DFT results

According to AM05, Ba1 Ge1 Mg1 [P4/nmm] has a volume per atom of 28.0 A^3/atom. When it is measured, the volume is 28.42 Å³/atom (diffraction). According to DFT (PBEsol), Al1 As1 Se1 Zn1 [R3m] ((0001) in-plane biaxial strain of -0.5%) has a volume per atom of 22.4 A^3/atom. At the DFT (PBEsol) level, Hf2VC2 [R-3m] shows an electronic density of states near the Fermi level (within about 0.2 eV) of 0.627 states/eV per atom, a Hill-averaged shear modulus G_H of 59.91 GPa, a Young's modulus (Voigt–Reuss–Hill average) of 161.2 GPa, an elastic stiffness coefficient c11 of 362.6 GPa, an elastic stiffness coefficient c12 of 67.04 GPa and an elastic stiffness coefficient c13 of 91.82 GPa. According to hybrid DFT (HSE06), beta-Ga2O3 [C2/m] (+3% biaxial strain in the (010) plane, other dimensions held) has a calculated bandgap energy of 3.59 eV. Measurements on unstrained Ga2O3 (beta, monoclinic, C2/m) find a band gap of 4.6 eV (powder, 300 K, diffuse reflectance). At the DFT (PBEsol) level, Ag1 H6 Rb2 Rh1 [P3̄m1] ((0001) in-plane biaxial strain of -3%) shows a static k value of 8.3. At the rVV10 level, S3 Sb2 Y4 [P3̄m1] shows a compression modulus of 39 GPa. According to PET-OMat-S (machine-learned potential), ordered Mg₀.₂₅Hg₀.₂₅Zn₀.₅S [I4̄2m] has a volume per atom of 22.4 A^3/atom. According to DFT (PBEsol), Cd3 Mg1 Se6 Zn2 [P3m1] has a frequency of the lowest Γ-point optical mode (negative values denote imaginary frequencies) of 22.64 cm-1. According to r2SCANh, CuC₄N₂H₄Cl₂ [C2/m] (P = 3 GPa) has a calculated bandgap energy of 2.20 eV. According to hybrid DFT (HSE06), Ba1 Cd1 Pt4 [F4̄3m] (under biaxial strain of +2% in the (001) plane, other dimensions fixed) (remark: without LO-TO splitting) has a highest Γ-point phonon frequency of 177 cm-1. At the r2SCAN+rVV10 level, B1 Co1 [Pnma] ((001) in-plane biaxial strain of -1.6%) shows a volume per atom of 7.4 A^3/atom. In experiments on unstrained B1 Co1 (Pnma), the volume is 7.86 Å³/atom (diffraction). According to SOGGA11, As4 Be1 Mg1 Sn2 [I4̄] (remark: without LO-TO splitting) has a highest Γ-point phonon frequency of 512 cm-1.